{"compound": "ZB GaN containing 2.08% lithium and 4.17% hafnium (cation basis)", "system": "fully relaxed, single Ga45Hf2LiN48 SQS", "method": "PBEsol", "remark": "not checked against measurements", "a-axis length [angstrom]": 4.518}
{"compound": "calcium and tin co-doped GaN, hexagonal BN-like polymorph with planarity enforced, 12.5% and 12.5% of cation sites respectively", "system": "fully relaxed, single Ga36Ca6Sn6N48 SQS", "method": "LDA", "remark": "not checked against measurements", "a-axis length [angstrom]": 3.417, "c-axis lattice constant [angstrom]": 4.653}
{"compound": "layered hexagonal (held flat) ZnO with Li on 8.33% of the cation sites and Al on 8.33% of the cation sites", "system": "stress-free, one quasi-random Zn40Li4Al4O48 cell", "method": "r2SCAN+rVV10", "remark": "not checked against measurements", "a-axis length [angstrom]": 3.390, "c-axis lattice constant [angstrom]": 4.388}
{"compound": "ZrO2 (polar orthorhombic, No. 29) doped with V on 3.12% of cation sites and N on 1.56% of anion sites", "system": "fully relaxed, single Zr31VO63N SQS", "method": "HSE06", "remark": "not checked against measurements", "a-axis length [angstrom]": 5.280, "b [angstrom]": 5.049, "c-axis lattice constant [angstrom]": 5.079}
{"compound": "magnesium and tungsten co-doped AlN, rocksalt phase, at 37.5% and 12.5% of the cation sites, respectively", "system": "fully relaxed, single Al24Mg18W6N48 SQS", "method": "r²SCAN", "remark": "not checked against measurements", "a-axis length [angstrom]": 4.202}
{"compound": "calcium and titanium co-doped Al0.67Sc0.33N, hexagonal BN-like polymorph with planarity enforced, 2.08% and 2.08% of cation sites respectively", "system": "fully relaxed, single Al30Sc16TiCaN48 SQS", "method": "r2SCAN+rVV10", "remark": "not checked against measurements", "a-axis length [angstrom]": 3.449, "c-axis lattice constant [angstrom]": 4.294}
{"compound": "Ba- and Nb-codoped o-ZrO2 (Pca2₁), Ba at 6.25% and Nb at 12.5% of the cation sublattice", "system": "fully relaxed, single Zr26Nb4Ba2O64 SQS", "method": "r²SCAN", "remark": "not checked against measurements", "a-axis length [angstrom]": 5.329, "b [angstrom]": 5.112, "c-axis lattice constant [angstrom]": 5.122}
{"compound": "zinc blende GaN with Zn on 8.33% of the cation sites and Ge on 8.33% of the cation sites", "system": "stress-free, one quasi-random Ga40Zn4Ge4N48 cell", "method": "LDA", "remark": "not checked against measurements", "a-axis length [angstrom]": 4.458}
{"compound": "perovskite SrHfO3 with 1 Zn for Hf and 2 La for Sr in 8 formula units", "system": "lowest arrangement found, stress-free, space group P1, pseudocubic axes a ≤ b ≤ c", "method": "LDA", "remark": "not checked against measurements", "unit-cell dimension a [angstrom]": 4.020, "lattice constant b [angstrom]": 4.030, "c lattice parameter [angstrom]": 4.030, "volume per formula unit [Å³]": 65.27, "average bond angle at anions shared by neighboring octahedra [deg]": 153.6, "maximum absolute deviation of the lattice angles α, β, γ from 90° [deg]": 0.7}
{"compound": "polar orthorhombic (Pca21) Hf0.5Zr0.5O2 with Al on 12.5% of the cation sites and Mo on 6.25% of the cation sites", "system": "stress-free, one quasi-random Hf13Zr13Al4Mo2O64 cell", "method": "r²SCAN", "remark": "not checked against measurements", "a-axis length [angstrom]": 5.313, "b [angstrom]": 4.999, "c-axis lattice constant [angstrom]": 5.046}
{"compound": "anatase TiO2/SnO2 (100) superlattice", "system": "3 and 1 cation planes in turn, stress-free, space group Pmma, the ideal anatase cell's axes", "method": "PBEsol", "remark": "not checked against measurements", "unit-cell dimension a [angstrom]": 3.785, "lattice constant b [angstrom]": 3.854, "c lattice parameter [angstrom]": 9.845, "volume per formula unit [Å³]": 35.90}
{"compound": "Pca21-phase HfO2 doped with 3.12% Al and 3.12% Y (cation-site basis) and containing 1.56% compensating O vacancies (O-site basis)", "system": "fully relaxed, single Hf30AlYO63 SQS", "method": "r2SCAN+rVV10", "remark": "not checked against measurements", "a-axis length [angstrom]": 5.238, "b [angstrom]": 5.026, "c-axis lattice constant [angstrom]": 5.062}
{"compound": "zinc blende ZnO with S on 2.08% of the anion sites", "system": "unstrained Zn48O47S supercell", "method": "r2SCAN+rVV10", "remark": "not checked against measurements", "a-axis length [angstrom]": 4.555}
{"compound": "calcium and tin co-doped AlN, hexagonal BN-like polymorph with planarity enforced, 4.17% and 4.17% of cation sites respectively", "system": "fully relaxed, single Al44Ca2Sn2N48 SQS", "method": "LDA", "remark": "not checked against measurements", "a-axis length [angstrom]": 3.319, "c-axis lattice constant [angstrom]": 4.177}
{"compound": "a (100) superlattice of anatase TiO2 and ZrO2", "system": "2 and 2 cation planes in turn, stress-free, space group Pc, the ideal anatase cell's axes", "method": "LDA", "remark": "not checked against measurements; its symmetry isn't settled", "unit-cell dimension a [angstrom]": 3.833, "lattice constant b [angstrom]": 3.880, "c lattice parameter [angstrom]": 10.113, "volume per formula unit [Å³]": 37.61, "maximum absolute deviation of the lattice angles α, β, γ from 90° [deg]": 0.1}
{"compound": "rock salt ZnO with Na on 4.17% of the cation sites and Y on 4.17% of the cation sites", "system": "stress-free, one quasi-random Zn44Na2Y2O48 cell", "method": "r²SCAN", "remark": "not checked against measurements", "a-axis length [angstrom]": 4.306}
{"compound": "polar orthorhombic (Pca21) ZrO2 with Zn on 6.25% of the cation sites and W on 6.25% of the cation sites", "system": "stress-free, one quasi-random Zr28Zn2W2O64 cell", "method": "PBEsol", "remark": "not checked against measurements", "a-axis length [angstrom]": 5.250, "b [angstrom]": 5.029, "c-axis lattice constant [angstrom]": 5.060}
{"compound": "vacancy-compensated Ga-doped Zn0.67Mg0.33O in the layered hexagonal phase, kept flat, with 8.33% Ga and 4.17% vacancies per cation site", "system": "fully relaxed, single Zn26Mg16Ga4O48 SQS", "method": "r2SCAN+rVV10", "remark": "not checked against measurements", "a-axis length [angstrom]": 3.425, "c-axis lattice constant [angstrom]": 4.331}
{"compound": "perovskite (CaTiO3)_8 cell with La occupying 1 and Na occupying 1 of the Ca positions", "system": "lowest-energy configuration found, zero stress, space group Pm, pseudocubic axes with a ≤ b ≤ c", "method": "LDA", "remark": "not checked against measurements", "unit-cell dimension a [angstrom]": 3.776, "lattice constant b [angstrom]": 3.783, "c lattice parameter [angstrom]": 3.784, "volume per formula unit [Å³]": 54.04}
{"compound": "ZB GaN containing 25% zinc and 8.33% molybdenum (cation basis)", "system": "fully relaxed, single Ga32Zn12Mo4N48 SQS", "method": "PBEsol", "remark": "not checked against measurements", "a-axis length [angstrom]": 4.539}
{"compound": "Lu7Pd2Te2", "space_group": "Imm2", "system": "b > c > a", "method": "r²SCAN", "unit cell dimension a [angstrom]": 3.887, "lattice constant b [angstrom]": 15.201, "c lattice constant [angstrom]": 9.473, "lab value": "a = 3.884, b = 15.19, c = 9.448 Å (diffraction, on the paper's own axes)"}
{"compound": "ReCoB", "space_group": "Pnma", "method": "RPBE", "remark": "the lattice has imaginary phonons at 295 K in one or more functionals", "unit cell dimension a [angstrom]": 5.6435, "lattice constant b [angstrom]": 3.3048, "c lattice constant [angstrom]": 6.5189, "lab value": "a = 5.648, b = 3.221, c = 6.554 Å (diffraction, on the paper's own axes)"}
{"compound": "wurtzite GaN with Ca on 16.7% of the cation sites and Zr on 16.7% of the cation sites", "system": "(0001) film at -2% biaxial strain, one quasi-random Ga32Ca8Zr8N48 cell", "method": "r2SCAN+rVV10", "remark": "not checked against measurements", "a-axis length [angstrom]": 3.288, "c-axis lattice constant [angstrom]": 5.398}
{"compound": "ZB ZnO containing 8.33% lithium and 8.33% boron (cation basis)", "system": "fully relaxed, single Zn40Li4B4O48 SQS", "method": "LDA", "remark": "not checked against measurements", "a-axis length [angstrom]": 4.403}